compound, symmetry, method, result, experimental value
CdTe, #194, DFT (PBE), density 6.850 g/cm³; average distance from each atom to its closest neighbor 3.076 Å; lattice constant a 4.335 Å; c 7.151 Å; d_min(Cd–any atom) 3.076 Å, "CdTe (cubic, F-43m): density = 5.85 g/cm³"
BiAlSc2O6, #146, DFT (PBEsol), density 5.916 g/cm³; average distance from each atom to its closest neighbor 2.005 Å; lattice constant a 5.347 Å; c 14.35 Å; mean Al-site bond distance (CN = 6) 1.959 Å, -
Pb2Si2CGe3, Pm, r2SCAN meta-GGA, density 6.388 g/cm³; average distance from each atom to its closest neighbor 2.250 Å; lattice constant a 5.711 Å; b 3.984 Å; c 8.002 Å; β (conventional cell) 90.30 °, -
rhombohedral BiAgSe2, #166, DFT (PBEsol), density 8.294 g/cm³; average distance from each atom to its closest neighbor 2.843 Å; lattice constant a 4.134 Å; c 19.27 Å; d_min(Bi–any atom) 2.950 Å, "a = 4.165, c = 19.793 Å (diffraction); BiAgSe2 (P-3m1): density = 7.95 g/cm³ (300 K, X-ray density)"